{"compound": "γ′-NbCo3", "method": "PET-OMat-S (machine-learned potential)", "lowest zone-centre optic mode frequency (negative when imaginary) [cm^-1]": 177.1}
{"compound": "Ag2InSn", "space_group": "Cmmm", "method": "PET-MAD-S 1.6 (machine-learned potential)", "B_0 [GPa]": 60}
{"compound": "thorium bismuth nitride (Th2BiN2)", "space_group": "#139", "system": "at 2 GPa", "observed": "Th2BiN2 ((Na,Bi)2O2Cl type, I4/mmm) at ambient pressure: a = 4.075, c = 13.62 Å; Th2BiN2 ((Na0.25Bi0.75)2O2Cl type, I4/mmm) at ambient pressure: density = 10.3 g/cm³ (X-ray density)", "method": "DFT (r2SCAN)", "a [Å]": 4.046, "c lattice constant [Å]": 13.94, "ρ_calc [g/cm3]": 10.20, "mean nearest-neighbour (NN) spacing [Å]": 2.601}
{"compound": "Ru-Cu-Al compound RuCuAl2", "space_group": "#123", "method": "DFT (PBE)", "mean density of states in a window of roughly ±0.2 eV centred on E_F [states/eV per atom]": 0.308, "mean magnitude of the group velocity on the Fermi surface [10⁵ m/s]": 6.459, "G_H [GPa]": 83.04, "Hill-averaged Young's modulus [GPa]": 211.8, "elastic stiffness constant C11 [GPa]": 247.0, "elastic stiffness constant C12 [GPa]": 114.4}
{"compound": "PdTe2", "space_group": "P-3m1", "system": "at 3 GPa", "method": "PW91", "remark": "doubtful", "mean magnitude of the group velocity on the Fermi surface [10⁵ m/s]": 6.316}
{"compound": "Cd3PSb", "space_group": "#156", "system": "at 2 GPa", "method": "DFT (PBEsol)", "mean density of states in a window of roughly ±0.2 eV centred on E_F [states/eV per atom]": 0.272}
{"compound": "Mg2Cd2ZnHgTe6", "space_group": "#5", "system": "+1% biaxial strain in the (100) plane", "method": "PBE+D3(BJ)", "directionally averaged hole effective mass (harmonic mean) [m0]": 0.163}
{"compound": "cubic perovskite calcium titanium trioxide", "observed": "CaTiO3 (Pnma): volume = 11.18 Å³/atom (diffraction)", "method": "DFT (PBE)", "average volume per atom [Å³ per atom]": 11.7}
{"compound": "InSbPAs", "space_group": "#25", "system": "-1.5% biaxial strain in the (010) plane", "method": "DFT (PBEsol)", "average volume per atom [Å³ per atom]": 21.9}
{"compound": "rock-salt magnesium monosulfide", "space_group": "#225", "system": "+2% biaxial strain in the (001) plane, other dimensions held", "observed": "unstrained MgS (Fm-3m): refractive index = 2.271 (at 589 nm, 298 K); unstrained MgS (rock-salt, Fm-3m): electronic permittivity = 5.11", "method": "DFT-LDA", "lowest zone-centre optic mode frequency (negative when imaginary) [cm^-1]": 208.5, "average ε_∞": 5.511, "n_avg (long-wavelength limit, mean over directions)": 2.348, "optical anisotropy Δn (n_e − n_o)": -0.012}
{"compound": "MnTe", "space_group": "Cmc21", "observed": "MnTe (F-43m): Young's modulus = 34 GPa (film, nanoindentation on the); MnTe (NiAs type, P63/mmc): ordered moment = 5 μB (for Mn); MnTe (hexagonal, P63/mmc): longitudinal speed of sound = 3.32 km/s (306 K, in 40 kOe magnetic field), transverse speed of sound = 1.73 km/s (321 K, in 40 kOe magnetic field)", "method": "DFT (r2SCAN)", "G_H [GPa]": 11.88, "Hill-averaged Young's modulus [GPa]": 32.47, "maximum site-projected spin moment [μB]": 4.370, "Poisson's ratio (Voigt–Reuss–Hill average)": 0.366, "longitudinal wave velocity of the polycrystalline aggregate [km/s]": 3.422, "speed of sound (shear waves, polycrystal) [km/s]": 1.572}
{"compound": "ordered W0.5Mo0.5N", "space_group": "#38", "method": "DFT (PBE)", "average volume per atom [Å³ per atom]": 10.3}
{"compound": "silver sodium oxide (AgNaO)", "space_group": "#123", "system": "at 2.5 GPa", "observed": "AgNaO (I-4m2) at ambient pressure: volume = 17.37 Å³/atom (diffraction)", "method": "PET-OMAD-S (machine-learned potential)", "average volume per atom [Å³ per atom]": 14.7}
{"compound": "MoN (molybdenum mononitride)", "space_group": "#194", "observed": "MoN (P63mc): volume = 10.01 Å³/atom (diffraction)", "method": "DFT-LDA", "average volume per atom [Å³ per atom]": 9.6}
{"compound": "MgMn5S3Se3", "space_group": "P3m1", "method": "SevenNet-0 (machine-learned potential)", "lowest zone-centre optic mode frequency (negative when imaginary) [cm^-1]": 29.12}
{"compound": "Al3P2As", "space_group": "Imm2", "method": "PET-OMat-S+D3(BJ) (machine-learned potential)", "G_H [GPa]": 43.86, "Hill-averaged Young's modulus [GPa]": 111.9, "Poisson's ratio (Voigt–Reuss–Hill average)": 0.276, "empirically estimated Vickers hardness [GPa]": 6.623, "longitudinal wave velocity of the polycrystalline aggregate [km/s]": 7.032, "speed of sound (shear waves, polycrystal) [km/s]": 3.913}
{"compound": "Li-Au-Ga compound Li2AuGa", "space_group": "#216", "observed": "volume = 14.81 Å³/atom (diffraction)", "method": "PBEsol+D3(BJ)", "average volume per atom [Å³ per atom]": 13.9}
{"compound": "ordered In0.5Ga0.5Sb", "space_group": "#156", "method": "PET-MAD-S 1.6 (machine-learned potential)", "remark": "without LO-TO splitting", "maximum zone-center phonon frequency (no LO-TO splitting) [cm^-1]": 205}
{"compound": "SnSi3O8", "space_group": "P2/m", "system": "-1.6% biaxial strain in the (001) plane", "method": "DFT (PBE)", "directionally averaged hole effective mass (harmonic mean) [m0]": 1.508}
{"compound": "ordered Ge0.9Si0.1", "space_group": "#160", "system": "+2% uniaxial strain along [11-20]", "method": "GFN1-xTB (tight binding)", "average volume per atom [Å³ per atom]": 24.3}
{"compound": "tantalum vanadium sulfide (TaVS5)", "space_group": "#25", "method": "DFT (PBE)", "ρ_calc [g/cm3]": 3.073, "mean nearest-neighbour (NN) spacing [Å]": 2.207, "a [Å]": 4.457, "unit cell dimension b [Å]": 14.23, "c lattice constant [Å]": 6.684, "average distance from the S site to the atoms in its nearest-neighbour shell [Å]": 2.318}
{"compound": "Y3Si2Cl", "space_group": "#164", "method": "DFT (PBE)", "mean density of states in a window of roughly ±0.2 eV centred on E_F [states/eV per atom]": 0.333}
{"compound": "Ca-Ga compound CaGa5", "space_group": "#187", "method": "DFT (PBEsol)", "ρ_calc [g/cm3]": 5.279, "mean nearest-neighbour (NN) spacing [Å]": 2.800, "a [Å]": 3.331, "mean distance between the calcium site and the 12 closest atoms [Å]": 3.200}
{"compound": "La-Ti-Al compound LaTiAl4", "space_group": "#191", "system": "+4.5% uniaxial strain along [11-20]", "method": "DFT (PBEsol)", "average volume per atom [Å³ per atom]": 20.1}
{"compound": "Li3Bi (trilithium bismuthide)", "space_group": "#194", "system": "+1.6% uniaxial strain along [11-20]", "method": "DFT (PBEsol)", "remark": "without LO-TO splitting", "maximum zone-center phonon frequency (no LO-TO splitting) [cm^-1]": 405}
{"compound": "Bi4SbO4I", "space_group": "#12", "method": "MACE-MPA-0 (machine-learned potential)", "G_H [GPa]": 26.08, "Hill-averaged Young's modulus [GPa]": 66.55}
{"compound": "NbW3S8", "space_group": "Pmm2", "system": "+3.6% biaxial strain in the (010) plane", "method": "DFT-LDA", "mean density of states in a window of roughly ±0.4 eV centred on E_F [states/eV per atom]": 0.215}
{"compound": "BaClI", "space_group": "#216", "method": "DFT (r2SCAN)", "calculated electronic band gap [eV]": 5.08}
{"compound": "titanium iron germanide (TiFeGe)", "space_group": "#46", "method": "DFT (PBE)", "maximum site-projected spin moment [μB]": 1.310}
{"compound": "PbSi3C2Ge2", "space_group": "#156", "method": "GFN1-xTB (tight binding)", "average volume per atom [Å³ per atom]": 17.0}
{"compound": "Heusler LiPd2Ga", "space_group": "#225", "method": "DFT (PBEsol)", "ρ_calc [g/cm3]": 9.045, "mean nearest-neighbour (NN) spacing [Å]": 2.584, "a [Å]": 5.968, "mean distance between the gallium site and the 8 closest atoms [Å]": 2.584}
{"compound": "barium tin zirconium oxide (BaSnZr2O6)", "space_group": "#25", "method": "RPBE", "remark": "doubtful: it includes the strain energy of another functional's geometry", "formation energy per atom [eV/atom]": -2.67}